Computed values

BeS (P42/mnm) by HSE06 => calculated lowest direct band-gap energy E$_{dir}$ 4.946 eV
CdZn3Se3Te (Pmm2), -1.2% uniaxial strain along [010] by HSE06 => lowest optical-branch frequency at the BZ center (negative for an imaginary mode) 46.93 cm^-1
LiBeP (P63/mmc) by PET-OMat-S (machine-learned potential) => lowest optical-branch frequency at the BZ center (negative for an imaginary mode) 109.3 cm^-1, isotropic average of the lattice thermal conductivity tensor at 300 K 5.219 W/m-K, lattice thermal conductivity perpendicular to the c axis at 300 K 7.056 W/m-K, κ$_{L}$ along the c axis at 300 K 1.547 W/m-K, direction-averaged lattice contribution to the thermal conductivity at 300 K with every element isotopically pure 5.253 W/m-K
gamma′-Co$_{4}$N, +3% biaxial strain in the (111) plane, other dimensions held by PBEsol => calculated electronic band gap 0.0 eV
La2NiZn (Fm-3m) by PBEsol (remark: without LO-TO splitting) => highest-frequency Γ mode without LO–TO splitting 137 cm^-1
intermetallic TaWRu$_{6}$ (P4/mmm) by HISS+SOC => calculated electronic band gap 0.0 eV
Al4Ga2SbAs5 (R3) by r²SCAN => cell volume per atom 24 Å³/atom
Mg$_{2}$Sn$_{2}$P$_{3}$As (C2), +2.25% biaxial strain in the (001) plane by PBEsol => calculated electronic band gap 0.9 eV
In$_{3}$PAsSb (C222) by HSE06 => calculated lowest direct band-gap energy E$_{dir}$ 0.376 eV, hole conductivity effective mass (directional harmonic mean) 0.074 m0
chalcopyrite ZnSiP2 (I-42d), +2% biaxial strain in the (100) plane by PBEsol => calculated electronic band gap 1.1 eV [expt.: unstrained ZnSiP2 (I-42d): band gap 2.07 eV (experimental pseudodirect gap quoted from Landolt-Börnstein)]
ordered Mg$_{0.5}$Hg$_{0.5}$O (Pmmn) by r²SCAN => formation enthalpy -1.6 eV atom⁻¹
MgO (magnesium oxide) (P6$_{3}$mc) by r²SCAN (remark: doubtful: two programs disagree under PBEsol) => unit cell dimension c 26.22 Å
α-cristobalite SiO$_{2}$ (P4$_{1}$2$_{1}$2), -1% biaxial strain in the (100) plane by HSE06+BSE => lowest direct exciton binding energy 1.312 eV, n$_{BSE}$(589 nm) 1.551 [expt.: unstrained SiO2 (low-cristobalite, P41212): refractive index 1.487 (at 589 nm, 298 K, synthetic, mean index, white light, immersion); unstrained SiO2 (α-quartz, P3121): exciton binding energy 0.6 eV (single crystal, approximate, absorption edge minus first exciton peak)]
CaSiPAs (I2$_{1}$2$_{1}$2$_{1}$) by PET-OMAD-S (machine-learned potential) => lowest optical-branch frequency at the BZ center (negative for an imaginary mode) 65.82 cm^-1
B$_{2}$PSb (P-4m2), +3.38% shear strain between [110] and [001] by LDA => E$_{strain}$ 6.734 meV atom⁻¹, shearing stress (τ) 4.510 GPa
ScGa$_{2}$N$_{3}$ (scandium gallium nitride) (Imm2) by PBEsol => cell volume per atom 12 Å³/atom